First-principles data

Task: estimate the BEEF-vdW result for orthorhombic La3Rh4Ga4 (Immm, No. 71).
Answer: calculated band gap 0.00 eV

Q: What does DFT-HSE06 give for Sr2RuFeS6 (C2/m)?
A: The calculated band gap is 0.00 eV.

Measurements on In0.5Ga0.5As (alloy, F-43m) find a band gap of 0.72 eV (polycrystal, 300 K, direct, n = 5e16 to 2.5e18 cm-3, photoconductivity).
Task: estimate the rSCAN result for trigonal ordered In0.5Ga0.5As (P3m1, No. 156) ((10-10) in-plane biaxial strain of +2.4%).
Answer: calculated band gap 0.00 eV

When NaBiS2 (alloy, Fm-3m) is measured, the band gap is 1.4 eV (nanostructure, optical absorption).
Q: What does DFT-HSE06 give for NaBiS2 (R-3m) (started as P-3m1)?
A: The calculated band gap is 2.15 eV.

Task: estimate the HSE12s result for Hf4FeZn3 (P4/mmm) (no spin).
Answer: calculated band gap 0.00 eV

Q: What does DFT-HSE06 give for W2CrMn (Fm-3m)?
A: The calculated band gap is 0.00 eV.

Q: What does DFT-HSE06 give for CaMnRuSi2 (I-4m2) (spins up-up-down)?
A: The calculated band gap is 0.00 eV.

Q: What does HSE06+D3(BJ) give for C10H6N4O4 (Fmmm)?
A: The calculated band gap is 3.16 eV.

Q: What does rev-vdW-DF2 give for orthorhombic ScNbF8 (Amm2, No. 38)?
A: The calculated band gap is 4.10 eV.

Q: What does DFT-r2SCAN give for tetragonal FePd2Zn (I4/mmm, No. 139) (up-up-down-down spin configuration)?
A: The calculated band gap is 0.00 eV.

Q: What does DFT-r2SCAN give for Cr3FeCo4 (I4/mmm) (-1.5% biaxial strain in the (001) plane) (remark: doubtful)?
A: The calculated band gap is 0.00 eV.

Task: estimate the r2SCAN+D3(BJ) result for C26H17F2NO4 (P-1).
Answer: calculated band gap 3.05 eV

As measured, unstrained Mo3Te4 (hR15, R-3) has a band gap of 0 eV (a metal, no gap).
Q: What does DFT-PBEsol give for rhombohedral Mo3Te4 (R-3, No. 148) ((11-20) in-plane biaxial strain of +0.8%)?
A: The calculated band gap is 0.00 eV.

Q: What does r2SCAN+SOC give for tetragonal SrLa3Mg4 (P4/mmm, No. 123)?
A: The calculated band gap is 0.00 eV.

Q: What does DD-RSH-CAM give for ZrMo2O8 (P-3m1) (+2% uniaxial strain along [1-100], other dimensions held)?
A: The calculated band gap is 6.18 eV.

Task: estimate the HSE12 result for ScO2 (C2/m) (+2.4% biaxial strain in the (001) plane).
Answer: calculated band gap 5.75 eV

Q: What does r2SCAN+D3(BJ)-ATM give for monoclinic C7H8Cl2O4 (C2, No. 5) (at 2 gigapascals)?
A: The calculated band gap is 3.96 eV.

Measurements on unstrained CuGaO2 (R-3m) find a band gap of 2.55 eV (powder, optical absorption).
Q: What does DFT-PBEsol give for delafossite copper gallium oxide (R-3m, No. 166) (under uniaxial strain of +1.5% in the [11-20] direction, other dimensions fixed)?
A: The calculated band gap is 0.86 eV.

In the lab, Si0.5Ge0.5 (alloy, amorphous) shows an optical gap of 1.45 eV (film, hydrogenated a-Si,Ge:H, about 50 at.% Ge, glow discharge, Tauc plot).
Q: What does DFT-PBEsol give for trigonal ordered Si0.5Ge0.5 (P-3m1, No. 164)?
A: The calculated band gap is 0.38 eV.

Q: What does DFT-HSE06 give for ScZrTaO6 (P42nm) (+0.75% shear strain between [001] and [110])?
A: The calculated band gap is 4.89 eV.

Q: What does MS0 give for hexagonal chromium(II) sulfide (P63/mmc, No. 194) (remark: not the ground state)?
A: The calculated band gap is 0.00 eV.

Q: What does DFT-r2SCAN give for monoclinic Ca2Au2Cu3 (C2/m, No. 12) (uniaxial strain ∥ [001]: +1.2%)?
A: The calculated band gap is 0.00 eV.

Q: What does SOGGA give for monoclinic Ni8As2P (C2/m, No. 12) ((001)-plane biaxial strain: +1.6%, cell clamped out of plane)?
A: The calculated band gap is 0.00 eV.

Q: What does DFT-PBEsol give for orthorhombic CaLaY2Te4 (Imma, No. 74) (Imma-type order, 62% pairs of dissimilar atoms)?
A: The calculated band gap is 0.00 eV.

Task: estimate the DFT-HSE06 result for tetragonal Ta2MnPd9 (I4/mmm, No. 139) (uniaxial strain ∥ [100]: +1.2%) (remark: not the ground state).
Answer: calculated band gap 0.00 eV

Task: estimate the HISS result for Tl2FeSe2 (Ibam) (on the lattice of K2FeSe2) (remark: doubtful: it relaxed to a cell whose proportions differ from the given one's by over 8%).
Answer: calculated band gap 1.62 eV

Q: What does HSE06+D3(BJ) give for HfZr2S2Se4 (P3m1)?
A: The calculated band gap is 1.03 eV.

Q: What does LAK give for monoclinic PdPt2AsTe (P21/m, No. 11)?
A: The calculated band gap is 0.00 eV.

In the lab, unstrained AgGaO2 (Pna21) shows a band gap of 2.2 eV (powder).
Q: What does DFT-HSE06 give for beta-silver gallium oxide ([001], [010] shear strain component = +1.8%)?
A: The calculated band gap is 1.86 eV.

Experimentally, unstrained HgO (Pnma) has a band gap of 2.2 eV (at an unstated temperature).
Q: What does HSE06+D3 give for hexagonal mercuric oxide ((10-10)-plane biaxial strain: +1.5%, cell clamped out of plane)?
A: The calculated band gap is 2.77 eV.

Task: estimate the DFT-r2SCAN result for tetragonal SrLaRu2Ge2 (P4mm, No. 99) ([100], [001] shear strain component = +6.75%).
Answer: calculated band gap 0.00 eV

Task: estimate the HSE06+D3 result for orthorhombic SnCl3Br (Pmn21, No. 31).
Answer: calculated band gap 4.49 eV